Computed values

With r2SCAN meta-GGA, we obtain for MnFeGaAs (P21) a calculated band gap of 0.00 eV.
With PBE0@PBE, we obtain for monoclinic InGaO₃ (Cm, no. 8) (+3.6% (001) biaxial strain) a calculated band gap of 3.29 eV. In experiments on unstrained InGaO3 (β-Ga2O3 type, C2/m), the band gap is 3.3 eV (approximate).
With DFT (PBE), we obtain for orthorhombic ScTaO₄ (Cmmm, no. 65) a calculated band gap of 2.62 eV.
Calculations on Cs₂AgSbCl₆ double perovskite (Fm3̄m, no. 225) (+3% (001) biaxial strain) with HSE06@PBE yield a calculated band gap of 2.00 eV.
Calculations on orthorhombic Ga₂B₂N₃As (Pmm2, no. 25) with HSE06@PBE yield a calculated band gap of 1.81 eV.
Calculations on hexagonal MoB₂ (P6₃/mmc, no. 194) (under an applied pressure of 8 GPa) with RPBE yield a calculated band gap of 0.00 eV. In experiments on MoB2 (hexagonal, P6/mmm) at ambient pressure, the band gap is 0 eV (metallic, no gap).
With PBE0@PBE, we obtain for alpha-HfNBr a calculated band gap of 3.98 eV.
With GW (G0W0 from PBE), we obtain for trigonal HfSSe (P3m1, no. 156) a calculated band gap of 1.42 eV.
With HSE06 hybrid DFT, we obtain for 24R-SiC (R3m) a calculated band gap of 2.63 eV. Experiment gives it a band gap of 2.73 eV (24-layer polytype, the lowest indirect exciton gap, at an unstated temperature).
Calculations on InAl2Sb3 (P3m1) (+0.5% uniaxial strain along [1-100]) with GW (G0W0 from PBE) yield a calculated band gap of 0.93 eV.
Calculations on monoclinic Mg₂Cd₂Te₃Se (C2, no. 5) (-1% (001) biaxial strain) with PW91 yield a calculated band gap of 1.57 eV.
With GW (G0W0 from LDA), we obtain for tetragonal ScAlN₂ (P4/mmm, no. 123) a calculated band gap of 1.74 eV.
Calculations on trigonal ScInAlN₃ (P3m1, no. 156) with GW (G0W0 from PBE) yield a calculated band gap of 2.79 eV.
With DFT (PBE), we obtain for trigonal Mg₂ZnO₃ (P3̄m1, no. 164) (uniaxially strained by +0.8% along [11̄00]) a calculated band gap of 2.85 eV.
With HSE06@PBE, we obtain for monoclinic Al₆Se₅S (Cm, no. 8) a calculated band gap of 1.86 eV.
With DFT (PBE), we obtain for trigonal Rb₂PtF₆ (P3̄m1, no. 164) (+1.5% shear deformation between [112̄0] and [11̄00]) a calculated band gap of 2.60 eV.
With LDA+U, we obtain for rhombohedral Bi₂RuFeO₆ (R3, no. 146) a calculated band gap of 0.00 eV.
Calculations on monoclinic CdZnP₂S₆ (C2, no. 5) with PBE+D3 yield a calculated band gap of 1.97 eV.
With HSE06@PBE, we obtain for rhombohedral CaMgS₂ (R3̄m, no. 166) a calculated band gap of 4.00 eV.
Calculations on hexagonal Ge₃Si₃N₈ (P6̄, no. 174) with HSE03 yield a calculated band gap of 4.55 eV.
Calculations on monoclinic GeSi₂N₄ (Pm, no. 6) with DFT-LDA yield a calculated band gap of 3.50 eV.
Calculations on rhombohedral Ta₆NbC₇ (R3̄m, no. 166) (under an applied pressure of 12 GPa) with WC yield a calculated band gap of 0.00 eV.
With PBE+D3(BJ), we obtain for 1T-SnSe2 (P-3m1) (-1% uniaxial strain along [1-100]) a calculated band gap of 0.30 eV. In experiments on unstrained SnSe2 (CdI2 type (C6), P-3m1), the band gap is 1.0 eV (indirect).
Calculations on hexagonal La₂O₃ with HSE06@PBE yield a calculated band gap of 5.79 eV. Experimentally, it has a band gap of 6.0 eV (approximate).
With DFT-LDA, we obtain for tetragonal Li₂FeTe₂ (P4̄m2, no. 115) (remark: not the ground state) a calculated band gap of 0.00 eV.
Calculations on a freestanding sheet of WSe₂ (uniaxially strained in-plane by +1.5%, normal to a shortest lattice vector) with WC yield a calculated band gap of 0.00 eV.
With PBEsol+SOC, we obtain for a sheet of WSnS4 a calculated band gap of 0.00 eV.
With RPBE, we obtain for monoclinic Ta₂MoVC₄ (C2/m, no. 12) a calculated band gap of 0.00 eV.
Calculations on In2GaYN4 (Pm) (-2% uniaxial strain along [001]) with HSE06@PBE yield a calculated band gap of 1.71 eV.
Calculations on NiAs-type TiAs with SCAN yield a calculated band gap of 0.00 eV.
With HSEsol, we obtain for orthorhombic TiMn₂NbO₈ (Cmmm, no. 65) (in the TiV₂NbO₈ lattice) a calculated band gap of 0.00 eV.
Calculations on Ge2SbAsTe5 (P3m1) (+1.6% biaxial strain in the (0001) plane) with HSE06@PBE (remark: doubtful: the step to a band edge, which was taken from another method's bands, may not hold here) yield a calculated band gap of 0.37 eV.